Calculated properties

- Ac₂CuRuO₆ (space group I4/m): HSE06 computed energy band gap 1.4 eV
- Rh₃IrPt₄ (space group C2/m): HSE06 computed energy band gap 0.0 eV
- BaCaRu₂Ge₂ (space group P4mm): HSE06 computed energy band gap 0.0 eV
- NpPu₂As₂N₂ (space group C2/m): HSE06 computed energy band gap 0.0 eV
- La₃AuGeSe₇ (space group P6₃): r2SCAN+rVV10 computed energy band gap 1.6 eV
- CsRuSe2 (space group C2/c): HSE06 computed energy band gap 1.0 eV
- Ba2NdCu2NbO8 (space group P4/mmm): HSE06 (remark: 4f levels left out) computed energy band gap 2.3 eV
- fergusonite terbium tantalate: r²SCAN (remark: 4f levels left out) computed energy band gap 4.7 eV; vs lab value: band gap = 4.0 eV (optical transmittance)
- Ag₂CuGaS₄ (space group I4̄): HSE06 computed energy band gap 0.0 eV
- fassinaite (Pb₂(CO₃)(S₂O₃)): HSE06 computed energy band gap 3.8 eV
- Mg2Pd3Zn3 (space group Pmmm): r²SCAN computed energy band gap 0.0 eV
- Rb2AgCoO4 (space group Amm2): HSE06 computed energy band gap 2.8 eV
- Bi2Ta3S6 (space group P63/mcm): HSE06 computed energy band gap 0.0 eV
- In₇Br₉ (space group Pa3̄): HSE06 computed energy band gap 2.0 eV
- Au₅InTe (space group P4/mmm): HSE06 computed energy band gap 0.0 eV
- PdSnTe₄ (space group P2/m): HSE06 computed energy band gap 0.0 eV
- Na2LaAcS4 (space group P2/m): r2SCAN+rVV10 computed energy band gap 2.9 eV
- Sr₄N₂BrCl (space group R3̄m): HSE06 computed energy band gap 2.9 eV
- Ba₂ScAlS₅ (space group Cmc2₁): HSE06 computed energy band gap 2.9 eV
- Ba₆Te₂Se₃S (space group C2/m): HSE06 computed energy band gap 2.5 eV
- Cs2La2Ti3O10 (space group Fmm2): HSE06 computed energy band gap 3.5 eV
- Rb₂Li₂HfS₄ (space group C2/m): HSE06 computed energy band gap 2.5 eV
- Li₂YScSe₄ (space group P2/m): HSE06 computed energy band gap 2.2 eV
- NaTiO₂ (space group C2/m): HSE06 computed energy band gap 2.3 eV
- K₃LiPu₂O₉ (space group P3̄m1): HSE06 computed energy band gap 2.7 eV
- K₃ZnNi₂F₉ (space group P4/mmm): HSE06 computed energy band gap 6.3 eV
- ZnPtF₆ (space group P3̄1c): r²SCAN computed energy band gap 2.7 eV
- Y₄ZnSe₂S (space group P2/m): HSE06 computed energy band gap 0.0 eV
- C₁₄H₂₄Cl₂N₄O₁₀ (space group P1̄): HSE06 computed energy band gap 5.2 eV
- Sc4MgRh2Zn (space group R-3m): r²SCAN computed energy band gap 0.0 eV
- Li₂CoP₂O₇ (space group C2/c): HSE06 computed energy band gap 4.7 eV
- HgScCl₃ (space group R3̄): HSE06 computed energy band gap 1.5 eV